Calculated properties

| Formula | Symmetry | System | lab value | Theory | Volume [Å³ per atom] |
|---|---|---|---|---|---|
| ScCr2Ge2 | I4/mmm | -1.5% (001) biaxial strain | - | DFT (PBEsol) | 15 |
| In6TaVO8 | Pmm2 | +0.8% (001) biaxial strain | - | HSE06 hybrid DFT | 20 |
| Ca2CrSbO6 | C2/m | - | - | r2SCAN meta-GGA | 12 |
| Ta2WGe2 | P4/mbm | - | - | r2SCAN+SOC | 16 |
| Mn2Rh3Sb | P-3m1 | +1.5% (0001) biaxial strain | - | PET-OMat-S (machine-learned potential) | 15 |
| HfTiMo2O10 | P-1 | +0.8% [001] uniaxial strain | - | HSE06 hybrid DFT | 16 |
| Sr2SnPbO6 | C2/m | - | - | optB88-vdW | 15 |
| HfMo2N2 | Immm | - | - | PET-OMAD-S (machine-learned potential) | 12 |
| Al2Te3 | I41md | - | - | DFT (PBEsol) | 35 |
| Rb2VBr5 | I4mm | - | - | r2SCAN meta-GGA | 37 |
| CsRb3Pd2H8 | P-4 | at 2 GPa | - | DFT (PBEsol) | 19 |
| TiTa2Mo6 | P-31m | - | - | DFT (PBEsol) | 16 |
| BaAl2ZrO6 | R32 | at p = 3 GPa | - | SevenNet-l3i5 (machine-learned potential) | 11 |
| Bi4As2Se3 | P-3m1 | +0.75% uniaxial strain along [1-100] | - | rev-vdW-DF2 | 28 |
| PbGe3Te4 | R3m | at p = 1 GPa | - | DFT (PBEsol) | 28 |
| CdHg2S2Se | R3m | - | - | Stillinger-Weber (force field) | 26 |
| CsVCl6 | C2/m | - | - | r2SCAN meta-GGA | 31 |
| C16H2Br2F10N4 | P-1 | at p = 6 GPa | C16H2Br2F10N4 (P-1) at ambient pressure: volume = 12.45 Å³/atom (100 K, diffraction) | rVV10 | 10 |
| Pb2CdZnSe4 | Pm | at p = 1 GPa | - | PET-MAD-S 1.6 (machine-learned potential) | 30 |
| V2NbGa2 | P4/mbm | - | - | r2SCAN meta-GGA | 15 |
| Ca3NiN3 | Cmcm | - | - | DFT (PBEsol) | 15 |
| C2H5Cl | P21/c | at p = 3 GPa | C2H5Cl (P21/c) at ambient pressure: volume = 11.05 Å³/atom (120 K, diffraction) | HSE06+D3(BJ) | 9 |
| BaSrAg2Au2Sn2Se8 | P2 | -1% (001) biaxial strain | - | DFT (PBEsol) | 27 |
| C16H12N8Se2 | P-1 | at p = 3 GPa | - | r2SCAN+D3(BJ) | 9 |
| Hf3Ta3Si4 | Amm2 | +1% [100] uniaxial strain | - | DFT (PBEsol) | 17 |
| Cr2Pd2AgAu3 | Fmmm | - | - | r2SCAN+rVV10 | 16 |
| C2Br3N | P21/c | at p = 1.5 GPa | - | r2SCAN+D3(BJ) | 21 |
| chalcopyrite-type CuPN2 | - | -2.4% [001] uniaxial strain | - | r2SCAN meta-GGA | 9 |
| PbSnCuSe3 | P21/m | - | - | DFT (PBEsol) | 24 |
| w-InN | - | - | volume = 15.39 Å³/atom (diffraction) | DFT-LDA | 15 |
| TiPt2S5Se | Cm | +0.75% [100] uniaxial strain | - | rev-vdW-DF2 | 19 |
| MgY2FeO6 | C2/m | at p = 6 GPa | - | DFT (PBEsol) | 10 |